[EAM (force field)] AgNi (space group Cmmm): θ_D^el = 258.5 K
[PET-OMat-S (machine-learned potential)] Ir2SSeSn2 (space group P-1), 4 + 4 superlattice: formation energy per atom = -0.40 eV atom⁻¹
[PBEsol+SOC] AlB2 (space group P6/mmm): density of electronic states g(E) within roughly 0.4 eV on either side of the Fermi level = 0.124 states/eV per atom
[SevenNet-0 (machine-learned potential)] CdSe2Te (space group C2/m): formation energy per atom = -0.23 eV atom⁻¹
[LDA] HMgPSr (space group P-6m2) (remark: doubtful: the cell's symmetry or starting geometry may have kept it from a lower structure): m_e* = 0.32 m0
[HSE06] BiO3Y (space group P-3m1), 2 + 2 superlattice: average volume per atom = 14.3 Å3/atom
[r2SCAN] VMo2 (space group P-3m1): average volume per atom = 14.8 Å3/atom
[PBEsol] NiPtTi6 (space group F4_132), 2 + 2 superlattice: density of electronic states g(E) within roughly 0.4 eV on either side of the Fermi level = 1.278 states/eV per atom
[PBEsol] Hf3Ni2Pt4Zr3 (space group P-1), 2 + 2 superlattice: average volume per atom = 17.7 Å3/atom
[r2SCAN] NbPd4 (space group I4/m): average volume per atom = 15.3 Å3/atom
[GAM] CoInPd2Sb (space group P-6m2) (remark: doubtful): maximum spin magnetic moment on a single atom = 0.793 Bohr magnetons
[HSE06] AlFe2GaHf2Ir2 (space group P-4m2), 2 + 2 superlattice: formation energy per atom = -0.66 eV atom⁻¹
[PBEsol] Ti3Sb (space group Cmcm): average volume per atom = 17.1 Å3/atom [experiment: Ti3Sb (Pm-3n): volume = 17.76 Å³/atom (diffraction)]
[r2SCAN] Ba2H2O2BrCl (space group P3m1), 2 + 2 superlattice: formation energy per atom = -2.30 eV atom⁻¹
[r2SCAN] InSb4Tl (space group P6/mmm), 1 + 1 superlattice: volumetric mass density = 7.580 g/cm3, ⟨d_NN⟩ = 3.115 Å, unit-cell edge length a = 5.485 Å, unit cell dimension c = 6.778 Å, Tl–neighbour distance averaged over the 14 closest atoms = 3.650 Å, In–neighbour distance averaged over the 14 closest atoms = 3.484 Å
[r2SCAN] BaN4Sn2Sr (space group I-4), 1 + 1 superlattice: m_e* = 0.27 m0
[revTPSS] NbNi (space group Pmma): density of electronic states g(E) within roughly 0.4 eV on either side of the Fermi level = 0.988 states/eV per atom
[r2SCAN] Sr2FeCuO4 (space group C2/m), 2 + 2 superlattice (remark: not the ground state): m_e* = 3.91 m0
[SevenNet-0 (machine-learned potential)] AsCrMnP (space group Pm), 1 + 1 superlattice: G_VRH = 58.90 GPa, polycrystalline Young's modulus (Hill) = 153.5 GPa, largest normal-mode wavenumber at the simulation cell's Brillouin-zone center = 308.6 1/cm, Poisson's ratio (Hill) = 0.303, longitudinal sound velocity v_l (polycrystalline) = 5.609 km s⁻¹, shear sound speed (polycrystalline) = 2.980 km s⁻¹
[PBEsol] C3CrHfTa (space group Imm2): density of electronic states g(E) within roughly 0.4 eV on either side of the Fermi level = 0.452 states/eV per atom, electron spin polarization in an energy window around E_F = 38.56 %, maximum spin magnetic moment on a single atom = 1.914 Bohr magnetons
[LDA] Co2Ga2Sc (space group I4/mmm): calculated E_g = 0.00 eV
[r2SCAN] BCLi (space group P6_3/mmc): unit-cell edge length a = 2.740 Å, unit cell dimension c = 6.990 Å, volumetric mass density = 2.175 g/cm3, ⟨d_NN⟩ = 1.840 Å, Li–neighbour distance averaged over the 12 closest atoms = 2.357 Å [experiment: a = 2.75, c = 7.058 Å (hexagonal layered, ordered B-C layers, x-ray diffraction)]
[MACE-MPA-0 (machine-learned potential)] Ni2CuAuSn8 (space group P4/mmm), 1 + 1 superlattice: G_VRH = 16.03 GPa, polycrystalline Young's modulus (Hill) = 44.75 GPa, C11 = 96.35 GPa, C12 = 69.76 GPa, C13 = 50.71 GPa, C33 = 111.8 GPa
[r2SCAN+rVV10] Ge2Ni (space group Pnnm): formation energy per atom = -0.09 eV atom⁻¹